First-principles data

| Formula | Space group | Case | observed | Theory | Remark | Result |
|---|---|---|---|---|---|---|
| rhombohedral ordered Sn$_{0.6}$Ge$_{0.3}$Si$_{0.1}$ | R3m | - | - | PBEsol | - | DOS within ~0.2 eV of E$_F$ 0.155 states/eV per atom |
| trigonal ordered In$_{0.625}$Ga$_{0.375}$Se$_{0.75}$S$_{0.25}$ | P3m1 | - | - | PBE+D3(BJ) | - | mean atomic volume 26.8 A^3/atom |
| cubic LaB$_6$ | Pm$\bar{3}$m | - | highest zone-centre phonon = 1242 cm⁻¹ (A1g mode, Raman) | PBEsol | without LO-TO splitting | top zone-centre optical mode 1293 cm⁻¹ |
| cubic CsGeBr$_3$ | Pm$\bar{3}$m | - | - | r2SCAN | - | ρ$_{calc}$ 4.369 g/cm³; avg. NN distance r$_{NN}$ 2.995 Å; a 5.531 Å; mean distance between the germanium site and the 6 closest atoms 2.766 Å |
| rock-salt BN | - | - | BN (hexagonal, P63/mmc): band gap = 5.95 eV (single crystal, direct) | GFN1-xTB (tight binding) | - | calculated VBM–CBM gap 0.00 eV |
| Ba2NbSnO6 | P4/mmm | - | - | PBEsol | - | mean atomic volume 14.3 A^3/atom |
| Hf3TiSe8 | - | sheet, +0.5% uniaxial strain in its plane, at right angles to a shortest lattice vector | - | rev-vdW-DF2 | - | energy relative to the unstrained structure 0.194 meV/atom; uniaxial stress as force per unit width (positive for tension) 0.341 N/m |
| tetragonal Ir$_2$NiSi$_6$ | I4/mmm | - | - | PBEsol | - | bulk modulus 185 GPa |
| cubic AlSb | - | - | highest zone-centre phonon = 319 cm⁻¹ (infrared reststrahlen reflectivity) | LDA | without LO-TO splitting | top zone-centre optical mode 317 cm⁻¹ |
| L12 PtNi$_3$ | - | - | saturation moment per atom = 0.38 μB (Cu3Au type (L1_2), ordered, annealed, ordered; extrapolated to 0 K) | PBEsol | - | total magnetic moment per atom 0.65 μB per atom |
| PtFe5 | P-3m1 | - | - | revPBE | - | total magnetic moment per atom 2.21 μB per atom |
| tetragonal ZrGeO$_4$ | I$\bar{4}$m2 | +3% isotropic strain within the (110) plane | - | LDA | - | a 3.780 Å; c-axis length 10.51 Å; ρ$_{calc}$ 5.051 g/cm³; avg. NN distance r$_{NN}$ 1.938 Å; shortest Zr–X distance (X in the first shell) 2.022 Å; d$_{max}$ from Zr to its first coordination shell 2.195 Å |